## orthorhombic Mg5ZnO6 (Cmmm), under 5 GPa pressure
SevenNet-0 (machine-learned potential) results
atomic volume: 9.4 Å^3/atom

## hexagonal ZrSiC2 (P63mc)
GGA-PBE results
electron band mass: 0.23 m0

## SOD-MgO
GGA-PBEsol results
frequency of the lowest Γ-point optical mode (negative values denote imaginary frequencies): 186.9 cm⁻¹
average electronic part of the relative permittivity: 2.622
direction-averaged n(0): 1.619
birefringence Δn (ne − no): 0.000
experimental value: MgO (Fm-3m): refractive index = 1.715 (at 1529.52 nm, 296.45 K); MgO (cubic, Fm-3m): electronic permittivity = 2.964

## trigonal GaAl2Sb2As (P3m1), (10-10) plane strained biaxially by +3%
r²SCAN results
atomic volume: 28.2 Å^3/atom

## tetragonal KLaIrO4 (I4mm), (110) plane strained biaxially by +1.5%
GGA-PBEsol results
length of lattice vector a: 3.907 Å
lattice parameter c: 12.70 Å
density: 7.440 g/cm3
nearest-neighbor distance averaged over all atoms: 2.124 Å
shortest Ir–neighbor distance in the first coordination shell: 1.976 Å
maximum first-shell bond length around iridium: 2.076 Å

## tetragonal NaLaHf2O6 (I-42m)
WC results
remark: doubtful
electron band mass: 1.21 m0

## SnPtS4, nanosheet, uniaxially strained by +3% along a shortest lattice vector, transverse dimensions unchanged
GLLB-SC results
calculated Eg: 2.23 eV

## trigonal Sn2GeC (P3m1)
PET-MAD-S 1.6 (machine-learned potential) results
atomic volume: 21.8 Å^3/atom

## orthorhombic GeSc2Se2Te2 (Imm2), +1% [010] uniaxial strain
GGA-PBEsol results
calculated min. direct gap: 0.250 eV

## cubic LiZn (Pm-3m)
SevenNet-0 (machine-learned potential) results
ΔEf: -0.17 eV/atom

## Hg3S2Te (P3m1)
LDA results
density: 7.957 g/cm3
nearest-neighbor distance averaged over all atoms: 2.565 Å
length of lattice vector a: 4.263 Å
lattice parameter c: 10.52 Å
Hg-site bond length averaged over the 4 nearest neighbours: 2.623 Å

## tetragonal KAlTi2O6 (P4/mmm)
r²SCAN results
ΔEf: -2.51 eV/atom

## cubic Cu2O (Pn-3m)
r²SCAN results
calculated min. direct gap: 0.797 eV
experimental value: band gap = 2.2 eV (direct)

## cubic Sr2HfFeO6 (Fm-3m), FM ordering
r²SCAN results
net magnetization: 0.20 μB/atom

## WC-type MoN (P-6m2), (0001) plane strained biaxially by +0.8%
PET-MAD-S 1.6 (machine-learned potential) results
strain-induced change in total energy: 1.927 meV atom⁻¹
average in-plane stress (tensile positive): 3.812 GPa

## SnZnS2 (P4mm), at 2 GPa
PBE+D3(BJ) results
remark: doubtful
near-Fermi-level density of states (DOS, window half-width ≈ 0.4 eV): 0.201 states/eV per atom

## tetragonal PdIrAl4 (P4/mmm)
GGA-PBE results
near-Fermi-level density of states (DOS, window half-width ≈ 0.2 eV): 0.431 states/eV per atom

## trigonal HgZn3Te4 (P3m1)
SevenNet-l3i5+D3(BJ) (machine-learned potential) results
modulus of rigidity (Hill average): 14.76 GPa
E_Hill: 39.99 GPa
single-crystal elastic constant C11: 63.81 GPa
single-crystal elastic constant C12: 39.46 GPa
single-crystal elastic constant C13: 29.56 GPa
single-crystal elastic constant C33: 90.60 GPa

## tetragonal Co2NiSi6 (I4/mmm), +1% [110] uniaxial strain
AM05 results
calculated Eg: 0.00 eV

## rhombohedral MgZnO2 (R3m), -1.2% [11-20] uniaxial strain
GGA-PBE results
remark: without LO-TO splitting
highest Γ-point phonon frequency: 530 cm⁻¹

## BeGeAs2 (R3m)
PET-MAD-S 1.6 (machine-learned potential) results
modulus of rigidity (Hill average): 49.03 GPa
E_Hill: 118.4 GPa
single-crystal elastic constant C11: 142.7 GPa
single-crystal elastic constant C12: 37.14 GPa
single-crystal elastic constant C13: 26.73 GPa
single-crystal elastic constant C33: 141.4 GPa

## trigonal Li2CuBr3 (P-3m1)
GGA-PBEsol results
remark: doubtful
hole effective mass (harmonic mean over directions): 1.527 m0

## trigonal GeTa2C2Sn (P3m1), (0001) plane strained biaxially by -0.5%
GGA-PBE results
atomic volume: 17.3 Å^3/atom

## tetragonal Pb2TiNbO6 (P4/mmm), lattice parameters set to Pb2TiVO6 values
LDA results
near-Fermi-level density of states (DOS, window half-width ≈ 0.2 eV): 0.201 states/eV per atom

## α-GaN
vdW-DF2 results
atomic volume: 12.6 Å^3/atom
experimental value: volume = 11.52 Å³/atom (diffraction)

## beta-MnO2, (001) plane strained biaxially by -1.2%
GGA-PBEsol results
length of lattice vector a: 4.318 Å
lattice parameter c: 2.854 Å
density: 5.425 g/cm3
nearest-neighbor distance averaged over all atoms: 1.856 Å
shortest O–neighbor distance in the first coordination shell: 1.856 Å
maximum first-shell bond length around oxygen: 1.863 Å
experimental value: unstrained MnO2 (pyrolusite, P42/mnm): density = 5.026 g/cm³ (given as specific gravity); unstrained MnO2 (β, rutile type, P42/mnm): a = 4.395, c = 2.86 Å

## trigonal HfW2CN2 (P3m1)
r²SCAN results
density: 15.04 g/cm3
nearest-neighbor distance averaged over all atoms: 2.171 Å
length of lattice vector a: 3.066 Å
lattice parameter c: 7.952 Å
W-site bond length averaged over the 6 nearest neighbours: 2.206 Å

## trigonal GeBi2Sb2S7 (P3m1)
PBE0@PBE results
calculated min. direct gap: 1.440 eV

## Tl8C4Te2SeS (R3m), +1% biaxial strain in the (11-20) plane
HSE results
calculated Eg: 0.19 eV

## NaCl-type RbBr
MACE-MPA-0 (machine-learned potential) results
atomic volume: 42.8 Å^3/atom
experimental value: volume = 40.65 Å³/atom (diffraction)

## tetragonal SrAl2ZrO6 (P4/mmm)
HSE06@PBE results
calculated Eg: 3.63 eV

## V4CoSb2 (I4/mcm)
GGA-PBE results
ΔEf: -0.12 eV/atom